Simulation summary

Mn2Mo3O8 in P63mc / PBE / lattice constant a: 5.822 Å / lattice parameter c: 10.261 Å; vs experiment: a = 5.801, c = 10.273 Å (298 K, X-ray powder diffraction)